When the Hf-Ta-Mn compound Hf$_{2}$TaMn$_{3}$ (R$\bar{3}$m, #166) is calculated with GGA-PBEsol, the average DOS within approximately ±0.2 eV of the Fermi level is 0.916 states/eV per atom, the degree of spin polarisation around E$_{F}$ is 34.60 %, the G$_{VRH}$ is 62.76 GPa, the Young's modulus (Voigt–Reuss–Hill average) is 169.8 GPa, the second-order elastic constant C$_{11}$ is 268.7 GPa and the second-order elastic constant C$_{12}$ is 143.9 GPa. We ran HSE06 on Ga$_{3}$N$_{2}$As (R32, #155) and found that its average electron effective mass is 0.25 m_0. We ran r²SCAN on Nb5Ir (Cmmm) (at 8 GPa) and found that its average DOS within approximately ±0.2 eV of the Fermi level is 0.538 states/eV per atom. In experiments on Gd3SbO3 (C2/m), the volume is 19.30 Å³/atom (293 K, diffraction). When Gd$_{3}$SbO$_{3}$ (C2/m, #12) is calculated with r²SCAN (remark: not the ground state), the volume per atom is 19 Å^3/atom. When TaRhAu (I4mm) (-3.6% biaxial strain in the (001) plane) is calculated with GGA-PBEsol, the spectral reflectance at 589 nm is 45.96 %, the n at 589 nm is 4.641, the extinction coefficient at 589 nm is 1.591, the n at 193 nm is 1.737 and the extinction coefficient at 193 nm is 2.383. We ran HSE06 on In$_{2}$O$_{2}$Te (I4/mmm, #139) and found that its calculated band gap is 0.0 eV. We ran r²SCAN on the Nb-In compound Nb$_{2}$In (I4/mmm, #139) and found that its elastic-constant Debye temperature T$_{D}$ is 358.6 K. We ran AM05 on NaBa2Sr2B3N6 (Fmmm) and found that its average electron effective mass is 0.39 m_0. We ran r²SCAN on TiCrMn2Rh12 (I4/mmm) and found that its enthalpy of formation is -0.3 eV atom⁻¹. We ran r²SCAN on Na$_{4}$Co$_{3}$IrTe$_{8}$ (sodium cobalt iridium telluride) (R$\bar{3}$m, #166) and found that its volume per atom is 28 Å^3/atom. When C$_{2}$H$_{2}$N$_{2}$S (Pnma, #62) (at 2 GPa) is calculated with PBE0, the calculated band gap is 3.8 eV. When Ruddlesden-Popper Ba$_{2}$SnO$_{4}$ (I4/mmm, #139) is calculated with GGA-PBEsol, the second-order elastic constant C$_{33}$ is 203.5 GPa, the second-order elastic constant C$_{44}$ is 42.82 GPa, the ν$_{VRH}$ is 0.286, the isotropic aggregate V$_{P}$ is 5.218 km/s, the transverse elastic wave velocity in the polycrystal is 2.854 km/s and the elastic-constant Debye temperature T$_{D}$ is 374.5 K. When the Y-Ti-Pt compound YTiPt$_{6}$ (P4/mmm, #123) is calculated with GGA-PBEsol, the second-order elastic constant C$_{33}$ is 322.9 GPa, the second-order elastic constant C$_{44}$ is 120.6 GPa, the ν$_{VRH}$ is 0.309, the isotropic aggregate V$_{P}$ is 4.564 km/s, the transverse elastic wave velocity in the polycrystal is 2.399 km/s and the elastic-constant Debye temperature T$_{D}$ is 318.4 K. In experiments on AgInTe2 (chalcopyrite, I-42d), the refractive index is 3.4. When AgInTe$_{2}$ (silver indium telluride) (Pna2$_{1}$, #33) is calculated with evGW0@r2SCAN, the energy at which optical absorption first reaches 10 per micrometre is 1.983 eV, the spectral reflectance at 589 nm is 32.71 %, the n at 589 nm is 3.525, the extinction coefficient at 589 nm is 0.692, the n at 193 nm is 1.407 and the extinction coefficient at 193 nm is 2.156. When the Nb-Mo-Ru-Co compound NbMoRuCo (F$\bar{4}$3m, #216) (-1.2% uniaxial strain along [111]) is calculated with r²SCAN (remark: doubtful), the volume per atom is 15 Å^3/atom. We ran r²SCAN on the V-Pd compound V$_{5}$Pd (C2/m, #12) (-0.75% biaxial strain in the (001) plane) and found that its average DOS within approximately ±0.2 eV of the Fermi level is 0.832 states/eV per atom, its energy difference ΔE with respect to the unstrained lattice is 1.426 meV per atom and its direction-averaged in-plane stress σ$_{ip}$ (positive for tension) is -2.425 GPa. We ran GGA-PBEsol on the Zr-Ta-Mo compound ZrTaMo$_{4}$ (Cmmm, #65) (+1.2% shear strain between [010] and [001]) and found that its average DOS within approximately ±0.2 eV of the Fermi level is 0.538 states/eV per atom, its energy difference ΔE with respect to the unstrained lattice is 0.587 meV per atom and its stress in shear is 0.983 GPa. We ran r2SCAN+SOC on SmSF (P4/nmm, #129) (at 4 GPa) and found that its net magnetization is 1.7 μB per atom. When BaCa$_{3}$O$_{4}$ (barium calcium oxide) (Cmmm, #65) (at 1.5 GPa) is calculated with PBEsol+D3, the calculated lowest direct band-gap energy E$_{dir}$ is 2.718 eV. We ran LDA on CdZnGeSe$_{4}$ (I$\bar{4}$, #82) and found that its calculated band gap is 0.7 eV. We ran rVV10 on C22H12S4 (P-1) (remark: doubtful: the cell isn't fully relaxed) and found that its average electron effective mass is 2.72 m_0. When PtV (P4/mmm) is measured, the volume is 14.08 Å³/atom (diffraction). We ran PET-OMat-S (machine-learned potential) on L10 PtV and found that its volume per atom is 14 Å^3/atom. When Li6UO6 (R-3m) (+1% biaxial strain in the (0001) plane) is calculated with r2SCAN+D4 (remark: doubtful), the harmonic mean of the directional hole effective masses is 2.502 m_0. When Ba$_{2}$PbTe$_{3}$ (barium lead telluride) (P$\bar{3}$m1, #164) (-2% biaxial strain in the (0001) plane) is calculated with r²SCAN, the harmonic mean of the directional hole effective masses is 0.651 m_0, the energy difference ΔE with respect to the unstrained lattice is 5.250 meV per atom and the direction-averaged in-plane stress σ$_{ip}$ (positive for tension) is -0.999 GPa.